According to DFT-PBEsol, tetragonal PbGeSi₁₄ (space group P4̄2m) (+1% (100) biaxial strain) has an average volume per atom of 21.4 Å³ per atom.
At the SevenNet-0 (machine-learned potential) level, MgZnSn2O6 (space group R3) (+3.6% biaxial strain in the (0001) plane, other dimensions held) shows a total energy per atom referenced to zero strain of 33.59 meV per atom and a mean in-plane normal stress in the tension-positive convention of 11.69 GPa.
At the DFT-PBEsol level, TaVSe5 (space group I4mm) (at 4 GPa) shows a N(E) within ~0.2 eV of EF of 0.614 states/eV per atom.
According to DFT-PBE, rhombohedral DyScTe₂ (space group R3̄m) has a magnetization M of 1.08 μ_B/atom.
According to DFT-PBE, TaWC2 (space group R-3m) (+1.2% uniaxial strain along [1-100]) has an average volume per atom of 10.9 Å³ per atom.
At the DFT (LDA) level, monoclinic SnC₂O₆ (space group C2) shows an effective mass of electrons of 0.69 m_0.
At the DFT-PBE level, monoclinic Si₈GeCSn₆ (space group Cm) (+1.6% strain applied along the [001] axis) shows an average volume per atom of 24.5 Å³ per atom.
According to DFT-PBEsol, Sr3GaNbO7 (space group I4mm) has a directional harmonic mean hole mass ⟨1/mh*⟩⁻¹ of 1.299 m_0.
According to PET-OMat-S (machine-learned potential), orthorhombic HfZr₃CN₃ (space group Amm2) ([001] axis strained by -3.6%, remaining dimensions unchanged) has a total energy per atom referenced to zero strain of 27.52 meV per atom and a uniaxial stress (tension positive) of -21.74 GPa.
At the SevenNet-l3i5 (machine-learned potential) level, monoclinic RuRh₃Co₂ (space group C2/m) shows an average volume per atom of 13.2 Å³ per atom.
According to DFT-PBE, tetragonal ordered Zr₀.₅Hf₀.₅N (space group P4/mmm) has a Debye temperature (elastic) of 556.6 K.
According to vdW-DF-cx, Au (space group Im-3m) has an average volume per atom of 17.5 Å³ per atom. When Au (Fm-3m) is measured, the volume is 16.88 Å³/atom (293 K, diffraction).
According to DFT-PBEsol, BaSnGe3O9 (space group P-6c2) (at 4 GPa) has a computed band gap Eg of 3.14 eV.
At the DFT-PBEsol level, trigonal Hf₃Nb₂ (space group P3m1) shows a crystal density of 11.92 g/cc, a nearest-neighbor distance averaged over all atoms of 3.019 Å, an a-axis lattice constant of 3.053 Å, a lattice parameter c of 24.90 Å and a mean bond length between the Nb site and its 12 nearest neighbours of 3.033 Å.
According to DFT-PBE, tetragonal CdSnO₂ (space group I4mm) has a crystal density of 5.876 g/cc, a nearest-neighbor distance averaged over all atoms of 2.187 Å, an a-axis lattice constant of 3.908 Å, a lattice parameter c of 9.736 Å and a mean bond length between the Cd site and its 4 nearest neighbours of 2.297 Å.
At the PET-OMat-S (machine-learned potential) level, monoclinic Ga₃As₂Sb (space group Cm) (-0.8% strain applied along the [001] axis) shows an average volume per atom of 25.8 Å³ per atom.